Computed values

Task: estimate the DFT-PBEsol result for ZrHfN2 [R-3m].
Answer: average DOS within approximately ±0.2 eV of the Fermi level 0.315 states/eV per atom and Fermi-surface average of vF 8.641 10⁵ m/s

Task: estimate the DFT (r2SCAN) result for Ce3Tl [Pm-3m] (+1% biaxial strain in the (001) plane).
Answer: average DOS within approximately ±0.2 eV of the Fermi level 1.655 states/eV per atom, Fermi-surface average of vF 0.986 10⁵ m/s, spin polarization ratio near the Fermi energy 68.93 % and highest spin magnetic moment among all atomic sites 1.299 Bohr magnetons

Task: estimate the r2SCAN+rVV10 result for CCd2PY [P4mm] (cell parameters taken from Mg2YCP).
Answer: average DOS within approximately ±0.2 eV of the Fermi level 0.150 states/eV per atom

Task: estimate the DFT-PBE result for TaNbC2 [P4/mmm] (+0.75% biaxial strain in the (110) plane).
Answer: average DOS within approximately ±0.2 eV of the Fermi level 0.332 states/eV per atom and Fermi-surface average of vF 8.678 10⁵ m/s

Task: estimate the WC result for AlInNSb [R3m] (shear strain of +1.5% between the [0001] and [1-100] directions).
Answer: average DOS within approximately ±0.2 eV of the Fermi level 0.248 states/eV per atom, strain energy 0.331 meV atom⁻¹ and shear stress σs 0.313 GPa

Task: estimate the DFT-PBEsol result for β1-NiZn [P4/mmm] (uniaxial [100] strain of +3%).
Answer: average DOS within approximately ±0.2 eV of the Fermi level 0.331 states/eV per atom, strain energy 3.248 meV atom⁻¹ and applied uniaxial stress (σ > 0 for tension) 2.984 GPa

Q: What does WC give for GeSi5W3 [Imm2] (-0.8% equibiaxial strain in (001)) (remark: doubtful)?
A: The average DOS within approximately ±0.2 eV of the Fermi level is 0.111 states/eV per atom.

Task: estimate the PBE+D3(BJ) result for GaSbSe2Te [Pm].
Answer: average DOS within approximately ±0.2 eV of the Fermi level 0.316 states/eV per atom

Task: estimate the DFT (r2SCAN) result for ZrSi (zirconium monosilicide) [Cmmm].
Answer: average DOS within approximately ±0.2 eV of the Fermi level 0.419 states/eV per atom

Q: What does DFT-PBE give for O4TiV [Cmmm] (biaxially strained by -2.4% in the (100) plane, cell otherwise fixed)?
A: The average DOS within approximately ±0.2 eV of the Fermi level is 0.421 states/eV per atom, the spin polarization ratio near the Fermi energy is 98.69 % and the highest spin magnetic moment among all atomic sites is 1.051 Bohr magnetons.

Task: estimate the DFT-PBEsol result for SeZr3 [P6_322].
Answer: average DOS within approximately ±0.2 eV of the Fermi level 0.695 states/eV per atom

Task: estimate the DFT (LDA) result for HfN3TiZr [Imm2] (+1.6% equibiaxial strain in (001)).
Answer: average DOS within approximately ±0.2 eV of the Fermi level 0.400 states/eV per atom

Q: What does DFT-PBEsol give for Co2FeMn [Imm2] (-1.2% equibiaxial strain in (001))?
A: The average DOS within approximately ±0.2 eV of the Fermi level is 1.017 states/eV per atom, the Fermi-surface average of vF is 2.771 10⁵ m/s, the spin polarization ratio near the Fermi energy is 13.60 %, the highest spin magnetic moment among all atomic sites is 2.649 Bohr magnetons and the avg. in-plane stress (+ = tension) is -5.324 GPa.

Task: estimate the revPBE result for AuPd [R-3m].
Answer: average DOS within approximately ±0.2 eV of the Fermi level 0.626 states/eV per atom and Fermi-surface average of vF 5.093 10⁵ m/s

Q: What does DFT-PBE give for Cu (copper) [Fm-3m]?
A: The average DOS within approximately ±0.2 eV of the Fermi level is 0.305 states/eV per atom, the Fermi-surface average of vF is 10.88 10⁵ m/s, the G_VRH is 49.73 GPa, the E_Hill is 133.3 GPa, the single-crystal elastic constant C11 is 173.2 GPa and the single-crystal elastic constant C12 is 121.9 GPa.
Measurements on Cu (Fm-3m) find a shear modulus of 48 GPa (polycrystal, 293 K), a Young's modulus of 120 GPa (293 K, soft), a C11 of 168.4 GPa (fcc) and a C12 of 122 GPa.

Q: What does DFT-PBEsol give for Bi2Pt2SrZr [R3m] (+2.25% equibiaxial strain in (0001)) (remark: doubtful)?
A: The average DOS within approximately ±0.2 eV of the Fermi level is 0.101 states/eV per atom.

Q: What does DFT-PBE give for Ta3Sb2 [R-3m]?
A: The average DOS within approximately ±0.2 eV of the Fermi level is 0.601 states/eV per atom.

Q: What does DFT-PBEsol give for In2PSb [R3m] (uniaxial [0001] strain of +0.75%)?
A: The average DOS within approximately ±0.2 eV of the Fermi level is 0.049 states/eV per atom, the strain energy is 0.322 meV atom⁻¹ and the applied uniaxial stress (σ > 0 for tension) is 0.643 GPa.

Task: estimate the DFT-PBE result for VZn3 [Pm-3m] (-4.5% biaxial strain in the (001) plane, other dimensions held).
Answer: average DOS within approximately ±0.2 eV of the Fermi level 0.451 states/eV per atom, Fermi-surface average of vF 3.784 10⁵ m/s, strain energy 54.15 meV atom⁻¹ and avg. in-plane stress (+ = tension) -15.63 GPa

Task: estimate the DFT-PBE result for Cd2BiBr [R-3m] (at 2 GPa).
Answer: average DOS within approximately ±0.2 eV of the Fermi level 0.327 states/eV per atom and Fermi-surface average of vF 7.360 10⁵ m/s

Task: estimate the PW91 result for Ag6SnZn [Pmm2] (P = 2.5 GPa).
Answer: average DOS within approximately ±0.2 eV of the Fermi level 0.329 states/eV per atom

Q: What does DFT-PBEsol give for tetragonal rutile vanadium(IV) oxide (+2.4% uniaxial deformation along [001], cell otherwise fixed)?
A: The average DOS within approximately ±0.2 eV of the Fermi level is 0.531 states/eV per atom, the spin polarization ratio near the Fermi energy is 95.75 %, the highest spin magnetic moment among all atomic sites is 1.041 Bohr magnetons, the strain energy is 7.260 meV atom⁻¹ and the applied uniaxial stress (σ > 0 for tension) is 10.40 GPa.

Task: estimate the DFT-PBE result for Mg3Au3GaSb [R3m].
Answer: average DOS within approximately ±0.2 eV of the Fermi level 0.309 states/eV per atom

Q: What does SCAN give for MoN3Ti2 [P-3m1] (P = 10 GPa)?
A: The average DOS within approximately ±0.2 eV of the Fermi level is 0.477 states/eV per atom.